Computed values

B1 BaO was studied in r²SCAN+D3, where its volume equals 21.1 Å^3/atom.
vulcanite CuTe (space group Pmmn) was studied in DFT-PBEsol, where its lattice parameter a equals 3.183 Å, its b lattice parameter equals 3.949 Å and its lattice constant c equals 7.005 Å. As measured, CuTe (Pmmn) has a = 3.155, b = 4.092, c = 6.956 Å (diffraction, on the paper's own axes).
Within vdW-DF2, rutile ZnF2 (space group P42/mnm) is found to have a C33 of 170 GPa, a C44 of 30.3 GPa and a C66 of 70.5 GPa. In experiments on it, the C33 is 192.2 GPa, the C44 is 39.5 GPa and the C66 is 80.7 GPa.
NdB6 (space group Pm-3m) was studied in AM05, where its lattice parameter a equals 4.108 Å. Experimentally, it has a = 4.127 Å (CaB6 type).
defect chalcopyrite ZnIn2Te4 was studied in DFT (LDA), where its lattice parameter a equals 6.030 Å and its lattice constant c equals 12.155 Å. As measured, it has a = 6.122, c = 12.24 Å (defect chalcopyrite, 298 K).
Within vdW-DF3-opt2, AuTeI (space group P21/c) is found to have a volume of 32.3 Å^3/atom. Experimentally, AuTeI (P21/c) has a volume of 32.36 Å³/atom (diffraction).
Tl4Ta2S11 (space group P-1) was studied in rVV10, where its computed VBM–CBM gap equals 1.37 eV.
rock-salt VN (space group Fm-3m) was studied in RPBE, where its longitudinal sound speed c_l equals 8.70 km s⁻¹, its transverse sound velocity equals 4.88 km s⁻¹ and its Debye characteristic temperature equals 776 K. When it is measured, the Debye temperature is 420 K (calorimetric).
Within HSEsol, scheelite SrWO4 is found to have a lattice parameter a of 5.387 Å and a lattice constant c of 11.773 Å. Measurements on it find a = 5.416, c = 11.95 Å (scheelite).
Within DFT (r2SCAN), wurtzite GaN (space group P63mc) is found to have a highest zone-center phonon frequency with LO-TO splitting of 739 cm-1. As measured, it has a zone-centre LO phonon of 92.5 meV (wurtzite, E1 (LO perpendicular)).
Within HSEsol, beta-PbO2 is found to have a computed smallest direct band-gap energy E_g,dir of 0.47 eV.
EuPO4 (space group P21/c) was studied in r²SCAN+D4, where its lattice parameter a equals 6.348 Å, its b lattice parameter equals 6.886 Å, its lattice constant c equals 8.035 Å and its interaxial angle β equals 126.47 degrees. Measurements on EuPO4 (P21/c) find b = 6.862 Å (diffraction, on the paper's own axes).
Within RPBE, orthorhombic Ag2CrO4 (remark: it relaxed far from the starting structure) is found to have a computed VBM–CBM gap of 1.96 eV. When it is measured, the band gap is 1.74 eV (orthorhombic, powder, UV-vis diffuse reflectance).
Within PBE+D3, rhombohedral BiFeO3 (space group R3c) is found to have a m_spin(Fe) of 3.46 μ_B. When it is measured, the ordered moment is 3.8 μB (for Fe, approximate).
TmZn (space group Pm-3m) was studied in r²SCAN+rVV10, where its B_0 equals 75 GPa. As measured, it has a bulk modulus of 70.7 GPa (300 K).
Within BEEF-vdW, PbF2 (space group Fm-3m) is found to have a volume of 18.6 Å^3/atom. Experiment gives PbF2 (Fm-3m) a volume of 17.38 Å³/atom (diffraction).